Calculated properties

compound; symmetry; system; functional; remark; result; measured
Sm2O2Se; P-3m1, #164; -; r²SCAN; -; max. atomic spin moment m_s 4.881 Bohr magnetons; -
K2BaIrO4; I-4m2, #119; -1% isotropic strain within the (001) plane; optB88-vdW; -; max. atomic spin moment m_s 1.512 Bohr magnetons; -
LaCmBr3Cl3; P-6, #174; -1.5% uniaxial strain parallel to [11-20]; r²SCAN; -; max. atomic spin moment m_s 6.538 Bohr magnetons; -
KIn2TiCl6; R3, #146; -2% uniaxial strain parallel to [1-100]; HSE; -; max. atomic spin moment m_s 0.887 Bohr magnetons; -
cubic perovskite AgNiF3; -; -; PBEsol+U; -; max. atomic spin moment m_s 1.741 Bohr magnetons; -
BaRuO4; I41/amd, #141; -; GGA-PBEsol; -; "max. atomic spin moment m_s 1.003 Bohr magnetons; median energy of optical excitations 4.831 eV"; -
Tl2MnSnTe4; I-42m; -; r²SCAN; -; max. atomic spin moment m_s 4.372 Bohr magnetons; -
Sr3CoPtO6; R-3c, #167; -; GGA-PBEsol; -; max. atomic spin moment m_s 2.455 Bohr magnetons; -
TiFe2Cd; P4/mmm; -; HSE; doubtful; max. atomic spin moment m_s 2.857 Bohr magnetons; -
GeCu2O4; C2/c, #15; -1.5% isotropic strain within the (110) plane; r²SCAN; -; "max. atomic spin moment m_s 0.667 Bohr magnetons; ΔE vs. the undeformed cell 2.987 meV/atom; average in-plane stress (tensile positive) -2.547 GPa"; unstrained GeCu2O4 (I41/amd): ordered moment 0.89 μB (for Cu, 2 K, neutron powder diffraction)
wolframite-type nickel molybdate; -; parallel spin alignment; N12-SX; -; max. atomic spin moment m_s 1.661 Bohr magnetons; NiMoO4 (C2/m): ordered moment 1.62 μB (for Ni, 1.5 K, neutron powder diffraction)
Rh2MnIn; P4/mmm; spins up-up-down; r²SCAN; -; "max. atomic spin moment m_s 3.925 Bohr magnetons; energy difference ΔE with respect to the FM-initialised solution 10.51 meV per Mn atom"; -
CsK2RhO2; I4/mmm, #139; -; LDA; -; max. atomic spin moment m_s 1.276 Bohr magnetons; -
Hf2VS2Se4; Cm, #8; +2% isotropic strain within the (001) plane; HSE06+D3(BJ); -; max. atomic spin moment m_s 1.242 Bohr magnetons; -
VInF3; Pm-3m, #221; -; GGA-PBEsol; -; max. atomic spin moment m_s 2.486 Bohr magnetons; -
K2NaUCl6; Fm-3m, #225; -; GGA-PBEsol; -; max. atomic spin moment m_s 2.610 Bohr magnetons; -
copper metavanadate (CuV2O6); P-1, #2; +1% uniaxial strain parallel to [001]; HSE; -; max. atomic spin moment m_s 0.769 Bohr magnetons; CuV2O6 (P-1): ordered moment 0.72 μB (for Cu, assuming one of two possible magnetic structures, extrapolated to 0 K, by neutron diffraction, on a powder)
C6H16CoN10O8; P-1, #2; +2.4% isotropic strain within the (001) plane; rVV10; -; "max. atomic spin moment m_s 2.600 Bohr magnetons; ΔE vs. the undeformed cell 1.159 meV/atom; average in-plane stress (tensile positive) 0.852 GPa"; -
FeNiHf2O6; R3, #146; -; r²SCAN; doubtful: the run may have ended in a false, metastable or unconverged electronic or spin state; max. atomic spin moment m_s 3.707 Bohr magnetons; -
cadmium chromium selenide spinel; -; -; HSE03; -; max. atomic spin moment m_s 3.141 Bohr magnetons; -
SrMnBi2; I-4m2; at 1.5 GPa; GGA-PBEsol; -; max. atomic spin moment m_s 3.688 Bohr magnetons; SrMnBi2 (I4/mmm) at ambient pressure: ordered moment 3.75 μB (single crystal, for Mn, 10 K, single-crystal neutron diffraction)
PbFCl-type gadolinium oxychloride; -; +1.5% uniaxial strain parallel to [001]; r²SCAN; -; "max. atomic spin moment m_s 6.754 Bohr magnetons; ΔE vs. the undeformed cell 0.437 meV/atom; uniaxial tensile stress (negative in compression) 0.695 GPa"; -
Mn6S4SeTe; Cm, #8; +1% uniaxial strain parallel to [001]; r²SCAN; not the ground state; max. atomic spin moment m_s 4.529 Bohr magnetons; -
Y3Cr5O12; Ia-3d, #230; -; rev-vdW-DF2+U; -; max. atomic spin moment m_s 2.943 Bohr magnetons; -